First-principles data

GeSi₃ in I4̄2d, (110) facet, H-passivated thin film, t = 3.9 Å; LAK; electron affinity: 2.6 eV
KCdCl₃ (potassium cadmium chloride) in Imma; LDA; computed largest gap near EF: 2.187 eV; computed electronic gap between occupied and empty levels: 2.187 eV
hexagonal La2O3 in P-3m1, Br substituting for O (4-fold site), 1 in 27; TASK; computed largest gap near EF: 4.430 eV; computed electronic gap between occupied and empty levels: 0.000 eV; vs measured: undoped La2O3 (P-3m1): band gap = 5.4 eV (single crystal, optical absorption edge)
intermetallic Pd₃In in P6₃/mmc; r2SCAN+rVV10; ΔEf: -0.5 eV/atom; vs measured: Pd3In (I4/mmm): formation enthalpy = -212.6 kJ/mol (powder, 320 K, liquid-tin solution calorimetry)
RuCo₂AlC (ruthenium cobalt aluminum carbide) in P4/mmm; GGA-PBEsol; lattice constant a: 3.703 Å; c: 3.956 Å
Zr₂NbCN₂ in I4/mmm, neutral Nb vacancy, 30-atom simulation cell; HSE06; density of states within about 0.4 eV of the Fermi energy: 0.168 states/eV per atom
MnPt₃O₈ (manganese platinum oxide) in R3̄m; rVV10 (remark: not the ground state); ΔEf: -0.9 eV/atom
SrCaMnO₄ (strontium calcium manganese oxide) in I4mm, neutral antisite Ca on the Mn sublattice, 28-atom simulation cell; optB88-vdW; computed largest gap near EF: 0.465 eV; computed electronic gap between occupied and empty levels: 0.000 eV